Computed values

Compound & Symmetry & System & Method & Result & expt. \\
\hline
TiSi$_2$O$_6$ & C2, #5 & +2.4% uniaxial strain parallel to [010] & PBEsol & hole mass (harmonic mean over directions) 2.651 m_e; energy relative to the unstrained cell 1.208 meV/atom; uniaxial stress, positive in tension 1.087 GPa & - \\
CaMnRuSi$_2$ & I$\bar{4}$m2, #119 & 120° spin spiral & PBEsol & magnetic moment 0.00 μB per atom & - \\
ZrPd3Ge4 & Pm & - & PBEsol & volume 17.0 Å³ per atom & - \\
A15 V$_3$Au & Pm$\bar{3}$n, #223 & +1.5% (111) biaxial strain, out-of-plane dimension fixed & PET-MAD-S 1.6 (machine-learned potential) & energy relative to the unstrained cell 7.437 meV/atom; mean in-plane stress, positive in tension 5.410 GPa & - \\
TiInSn & Cmcm, #63 & - & r2SCAN & volume 20.8 Å³ per atom & - \\
PtNO$_2$F$_6$ & Cmmm, #65 & at a pressure of 4 GPa & r2SCAN+D3(BJ) & lattice constant a 6.218 Å; lattice constant b 6.701 Å; lattice constant c 5.408 Å; density 5.233 g/cm³; mean distance to the nearest neighbour 1.666 Å; shortest distance from O to its first shell of neighbours 1.130 Å & - \\
C14H8S6 & P21/c & at 1 GPa & rVV10 & electron effective mass 2.02 electron masses & - \\
Sc$_2$SnN$_3$ & P$\bar{3}$m1, #164 & - & WC & density of states within about 0.2 eV of the Fermi level 0.237 states/eV per atom & - \\
MnP-type rhodium germanide & - & +1.5% shear, axes [010] and [001] & optB86b-vdW & calculated band gap 0.00 eV & unstrained RhGe (Pnma): band gap = 0 eV (a metal, no gap) \\
C$_{10}$H$_{10}$Cl$_4$N$_2$Pt & C2/m, #12 & at a pressure of 2 GPa & HSE06+D3(BJ) & calculated band gap 2.12 eV & - \\
InBiSb2S3Te3 & Pm & - & LDA & calculated band gap 0.20 eV & - \\
Pt3Ni & P4/mmm & +1.6% uniaxial strain along [001] & vdW-DF-C09 & density of states within about 0.2 eV of the Fermi level 1.621 states/eV per atom; mean Fermi velocity 3.138 10⁵ m/s; spin polarisation near the Fermi level -22.93 %; largest spin moment on one atom 0.688 μB & - \\
CScMo & P3m1, #156 & - & PBEsol & formation energy -0.27 eV per atom & - \\
Pb$_3$Zn$_2$S$_2$Te$_3$ & Imm2, #44 & - & LDA & volume 31.6 Å³ per atom & - \\
CsTaAs$_2$O$_8$ & C2/m, #12 & biaxial ε$_∥$ = +1%, (010) plane & GLLB-SC & calculated band gap 5.97 eV & - \\
SrHOF & P6$_3$mc, #186 & +3% shear, axes [1$\bar{1}$00] and [11$\bar{2}$0] & PBEsol & electron effective mass 0.49 electron masses & - \\